Simulation summary

SevenNet-0 (machine-learned potential) gives Cu$_{2}$O in P4$_{3}$2$_{1}$2 a formation enthalpy of -0.39 eV atom⁻¹. Experiment gives Cu2O (cubic, Pn-3m) a formation enthalpy of -0.591 eV/atom. LDA predicts that SrNiAgZn2 in Cmcm has a density of states within about 0.2 eV of the Fermi energy of 0.491 states/eV per atom. PET-OMat-S (machine-learned potential) gives ZnCd$_{3}$Sb$_{8}$ in P1 a formation enthalpy of 0.01 eV atom⁻¹. MACE-MPA-0 (machine-learned potential) gives Y6Pb3O2 in I4/mmm a bulk modulus B of 55 GPa. HSE03+SOC gives Pb$_{4}$CdS$_{3}$Se$_{2}$ in R3m a volume of 26.5 A^3/atom. HSE06 predicts that GePbN2O in Cm has a theoretical minimum direct band gap of 2.088 eV. HSE06 predicts that ScAlN$_{2}$ in Cmmm (remark: doubtful: the cell and its end members may not have kept one structure) has a formation energy referenced to the P42/mnm phases of AlN and ScN of 85.82 meV atom⁻¹. vdW-DF-cx gives Pb$_{2}$Sn$_{3}$HgSe$_{6}$ in Cm (remark: doubtful) an average electron effective mass of 0.20 m_e. PBEsol gives Sc$_{2}$CoIn in Cmmm a total magnetic moment per atom of 0.10 Bohr magnetons per atom. r²SCAN predicts that InTe-II (remark: without LO-TO splitting) has an ω$_{max}$(Γ) of 82 cm^-1. PBEsol predicts that Hf$_{2}$NbSn in P4/mmm has a volume of 20.1 A^3/atom. LDA predicts that ZrNbTa2Ge2 in P4mm has a density of states within about 0.2 eV of the Fermi energy of 0.426 states/eV per atom. PBEsol predicts that Hf$_{5}$ZrC in Cm has a longitudinal sound speed in the polycrystalline material of 4.207 km s⁻¹, a v$_{t}$ (polycrystal) of 2.371 km s⁻¹ and a Debye temperature Θ$_{D}$ from the average sound velocity of 290.8 K. SCAN+rVV10 gives MoCu in Pmmn a density of states within about 0.2 eV of the Fermi energy of 0.556 states/eV per atom and an avg. Fermi velocity v$_{F}$ of 4.533 10⁵ m/s. r²SCAN gives Cd$_{2}$Si in Fm$\bar{3}$m a density of states within about 0.2 eV of the Fermi energy of 0.192 states/eV per atom and an avg. Fermi velocity v$_{F}$ of 9.207 10⁵ m/s. r²SCAN gives Cs$_{2}$La$_{2}$ZnCdS$_{6}$ in Amm2 a volume of 30.8 A^3/atom. OFR2 predicts that AlN in P4$_{2}$/mnm has a volume of 10.9 A^3/atom. In experiments on AlN (P63mc), the volume is 10.43 Å³/atom (diffraction). non-SCC DFTB (tight binding) gives SiO$_{2}$ in C222$_{1}$ (+4.5% [001] uniaxial strain) (remark: doubtful: the cell's symmetry or starting geometry may have kept it from a lower structure) a volume of 14.6 A^3/atom. In experiments on unstrained SiO2 (C2221), the volume is 15.08 Å³/atom (diffraction). PBEsol predicts that VW2N3 in Cm has a longitudinal sound speed in the polycrystalline material of 7.222 km s⁻¹, a v$_{t}$ (polycrystal) of 4.146 km s⁻¹ and a Debye temperature Θ$_{D}$ from the average sound velocity of 646.8 K. PBEsol predicts that CdZnS$_{2}$ in R3m (+3% [0001]/[11$\bar{2}$0] shear strain) has a lowest zone-centre optic mode frequency (negative when imaginary) of 33.86 cm^-1. SG4 predicts that SrCaPtZn in F$\bar{4}$3m has a density of states within about 0.2 eV of the Fermi energy of 0.649 states/eV per atom and an avg. Fermi velocity v$_{F}$ of 6.420 10⁵ m/s. rVV10 gives Au$_{4}$H$_{4}$SeS$_{3}$ in Cm (under biaxial strain of -1.6% in the (100) plane) a lowest zone-centre optic mode frequency (negative when imaginary) of 35.40 cm^-1. HSEsol gives Ti2Pd2GeSi in R3m (+1.2% biaxial strain in the (0001) plane) a theoretical E$_{gap}$ of 0.93 eV. PET-OMAD-S (machine-learned potential) gives ScTiIr in P$\bar{6}$2m a shear modulus (VRH average) of 37.54 GPa, a Hill-averaged Young's modulus of 103.0 GPa, a stiffness matrix element C11 of 178.7 GPa, a stiffness matrix element C12 of 124.7 GPa, a stiffness matrix element C13 of 103.7 GPa and a stiffness matrix element C33 of 191.4 GPa.